DFT results

According to PET-MAD-S 1.6 (machine-learned potential), Hf<sub>4</sub>B<sub>2</sub>GeZn in P-6m2, no. 187 has a C<sub>44</sub> of 59.31 GPa, a polycrystalline Poisson's ratio ν (Hill average) of 0.281, a polycrystalline longitudinal sound velocity of 4.155 km s⁻¹, a S-wave velocity of the polycrystalline material of 2.295 km s⁻¹ and a Debye temperature Θ<sub>D</sub> from the average sound velocity of 295.5 K.
In the lab, CuCrS2 (R3m) shows a Debye temperature of 261 K (polycrystal, from elastic constants, from pulse-echo speeds of sound at room temperature). At the MACE-MPA-0 (machine-learned potential) level, copper chromium disulfide in P6<sub>3</sub>/mmc, no. 194 shows a C<sub>44</sub> of 10.04 GPa, a polycrystalline Poisson's ratio ν (Hill average) of 0.359, a polycrystalline longitudinal sound velocity of 5.172 km s⁻¹, a S-wave velocity of the polycrystalline material of 2.427 km s⁻¹ and a Debye temperature Θ<sub>D</sub> from the average sound velocity of 306.8 K.